DFT results

Crystal	Space group	System	measured	Theory	Remark	Result
hexagonal InN	-	-	C12 104 GPa (298 K); InN (P63mc): C11 225 GPa (film, grazing-incidence inelastic x-ray scattering), C13 108 GPa (film, grazing-incidence inelastic x-ray scattering), C33 265 GPa (film, grazing-incidence inelastic x-ray scattering)	r²SCAN	-	shear modulus (Hill average) 56.65 GPa; Young's modulus (Hill average) 149.7 GPa; elastic constant C11 223.3 GPa; elastic constant C12 110.2 GPa; elastic constant C13 91.03 GPa; elastic constant C33 227.9 GPa
Nb5MoN6	Amm2	+1% uniaxial strain along [010]	-	PBE	-	computed band gap 0.00 eV
rhombohedral NbBiLi2O6	R3, no. 146	-	-	PBE	-	energy of formation -1.90 eV per atom
tetragonal HfAg4Se2S2	P-421m, no. 113	-	-	PBE	-	mean electron mass 0.27 electron masses
monoclinic In4PAs2Sb	Pm, no. 6	-1.5% biaxial strain parallel to (001)	-	MACE-MPA-0 (machine-learned potential)	-	volume 29.9 Å³ per atom
rock-salt CdS	Fm-3m, no. 225	-	CdS (P63mc): band gap 2.42 eV (bulk)	HSE06+D3(BJ)	-	computed band gap 1.25 eV
trigonal Al7InN8	P3m1, no. 156	-1% biaxial strain parallel to (10-10)	-	PBEsol	-	mean electron mass 0.48 electron masses
monoclinic Cu5In3O4	Cm, no. 8	(010)-plane biaxial strain: -3%, cell clamped out of plane	-	PBEsol	doubtful: the average over energy may be far from the value at the Fermi level itself, and can even change the other way	density of states within about 0.4 eV of the Fermi level 0.184 states/eV per atom
orthorhombic Al4TiNi2Co	Pmmm, no. 47	-	-	SevenNet-l3i5 (machine-learned potential)	-	lowest optical phonon at the zone centre (negative if imaginary) 23.08 cm⁻¹
cubic CdTe	-	+1.5% biaxial strain parallel to (001)	-	PBEsol	-	mean in-plane stress, positive in tension 0.589 GPa
NaAuO	Pnma	at 8 GPa	-	r²SCAN	-	computed band gap 0.00 eV
GeSe	-	sheet	-	PBE	-	computed band gap 0.89 eV
VNbAs2Cl2	P2/m	+2% biaxial strain in the (010) plane	-	PBEsol	-	longest distance from Cl to its first shell of neighbours 2.500 Å; strain normal to the (010) plane -1.251 %
hexagonal Ru2P3	P63/mmc, no. 194	-	-	PBEsol	-	density of states within about 0.2 eV of the Fermi level 0.624 states/eV per atom
Hg2CdTe3	C2	+2.4% biaxial strain in the (001) plane	-	PET-MAD-S 1.6 (machine-learned potential)	-	volume 34.2 Å³ per atom
n = 2 Ruddlesden–Popper Ti2Sr3O7	-	-	band gap 3.2 eV (layered perovskite)	HSE06	-	computed band gap 3.42 eV
AlInO3	-	sheet	-	PBEsol+SOC	doubtful	ionization potential 7.99 eV
cubic Pt3Nb	Pm-3m, no. 221	-	-	LDA	without LO-TO splitting	top optical phonon 174 cm⁻¹
δ-TiN	-	-	volume 9.49 Å³/atom (diffraction)	RPBE	-	volume 9.8 Å³ per atom
trigonal AlGaAsSb	P3m1, no. 156	-	-	PBE	-	lattice constant a 4.227 Å; lattice constant c 20.74 Å; density 4.554 g/cm³; mean distance to the nearest neighbour 2.556 Å
rhombohedral NaH6TeO6F	R3, no. 146	under uniaxial strain of -2.4% in the [0001] direction, other dimensions fixed	-	PBEsol	-	mean electron mass 0.72 electron masses
Zr2As3PS12	Pm	+1.5% shear strain between [001] and [010]	-	LDA	doubtful	hole mass (harmonic mean over directions) 0.821 m_e
tetragonal MnHfSr2O6	P4/mmm, no. 123	+2.4% biaxial strain parallel to (001)	-	RPBE	not the ground state; doubtful	density of states within about 0.2 eV of the Fermi level 0.208 states/eV per atom; spin polarisation near the Fermi level 82.56 %
tetragonal NbTaLi2O6	P4/m, no. 83	-	-	LDA (VWN)	-	mean electron mass 0.44 electron masses
Hf3ZrO8	P-4m2	at 6 GPa	-	PET-OMat-S (machine-learned potential)	-	volume 11.0 Å³ per atom
rhombohedral Cd2AsCl	R-3m, no. 166	under 4 GPa pressure	-	PBE	-	lattice constant a 4.052 Å; lattice constant c 19.21 Å; density 6.115 g/cm³; mean distance to the nearest neighbour 2.777 Å; shortest distance from Cl to its first shell of neighbours 2.967 Å; longest distance from Cl to its first shell of neighbours 2.967 Å
Ti3Zr3C4	P3m1	-	-	r²SCAN	-	volume 14.1 Å³ per atom
hexagonal Cs3ClBr2	P-6m2, no. 187	-	-	PET-MAD-S 1.6 (machine-learned potential)	-	elastic constant C44 8.33 GPa; Poisson's ratio (Hill average) 0.312; longitudinal speed of sound in a polycrystal 2.353 km/s; transverse speed of sound in a polycrystal 1.230 km/s; elastic Debye temperature 114.0 K
trigonal GaIn2Sb3	P3m1, no. 156	+4.5% biaxial strain parallel to (10-10)	-	PBEsol	doubtful	energy relative to the unstrained cell 31.98 meV/atom
tetragonal SiF4	I4/mmm, no. 139	under 2 GPa pressure	SiF4 (I-43m) at ambient pressure: volume 15.83 Å³/atom (diffraction)	PET-MAD-S 1.6+D3(BJ) (machine-learned potential)	-	volume 9.7 Å³ per atom
cubic HfSnO3	Pm-3m, no. 221	under 3 GPa pressure	-	PBEsol	-	computed smallest direct gap 1.687 eV
GaAl4As5	R3m	-1.2% uniaxial strain along [0001]	-	PBEsol	-	volume 22.7 Å³ per atom